Calculated properties

## Si₃N₄, (0001) film, t ≈ 7 Å, outermost N atoms replaced with As
LDA results
electron affinity (EA): 4.34 eV

## rutile-type IrO₂, (100) face, t_film = 17.9 Å
MACE-MPA-0 (machine-learned potential) results
surface energy: 1.76 J/m^2

## ordered W₀.₅Mo₀.₅S₂ [Pmma]
LDA results
calculated bandgap: 0.69 eV
measured: W0.5Mo0.5S2 (alloy, P63/mmc): band gap = 1.4 eV (photoluminescence at ambient conditions)

## B31 NiSi, (100) face, t_film = 10.3 Å
PBEsol results
remark: doubtful: it includes the strain energy of another functional's geometry
surface energy: 2.42 J/m^2

## MgIn₂ [C2/m], (010) face, t_film = 6.5 Å
r2SCAN+D3(BJ) results
average DOS within approximately ±0.2 eV of the Fermi level: 0.521 states/eV per atom

## Sb2Se3 [Pnma], sheet, 2 layers
RPBE+D3 results
electron affinity (EA): 3.87 eV
measured: Sb2Se3 (Pnma): electron affinity = 4.15 eV

## InGaSbBi [R3m]
PBEsol results
unit-cell edge length a: 4.587 Å
c-axis lattice parameter: 87.81 Å
D_calc: 6.418 g cm⁻³
mean distance to the closest neighbouring atom: 2.759 Å
mean bond length at the Sb site for 4-fold coordination: 2.765 Å

## ordered Sn₂.₅Ge₀.₅N₄ [Pm]
PBEsol results
maximum phonon frequency at Γ (simulation cell): 808.2 cm-1

## ordered LiZnSb₀.₅P₀.₅ [P4̄m2]
PBEsol results
G_H: 38.69 GPa
VRH-averaged elastic modulus E: 94.47 GPa
enthalpy of mixing ΔH_mix from the F4̄3m end members LiZnP and LiZnSb: 39.78 meV atom⁻¹
ν (Hill average): 0.221
longitudinal acoustic velocity (polycrystalline average): 4.855 km s⁻¹
transverse acoustic velocity v_T in polycrystalline form: 2.906 km s⁻¹

## GeC₇ [P4̄3m], neutral C-site vacancy (V_C) (next to 4 C), 32-atom supercell, Ge-rich conditions
RPBE results
remark: doubtful: it includes the strain energy of another functional's geometry
ΔE_f: 3.03 eV

## Ga3Al2P3As2 [Cm], Si substituting for As (next to 3 Al and 1 Ga), 1 in 6
PBE results
unit-cell edge length a: 13.15 Å
b: 3.938 Å
c-axis lattice parameter: 9.706 Å
average distance from the dopant site to its 4 nearest neighbors: 2.423 Å
relative change in volume per atom: -0.038 %

## HgTe [F-43m]
PBEsol results
remark: doubtful
V/N: 34.6 Å³ per atom
measured: volume = 33.50 Å³/atom (diffraction)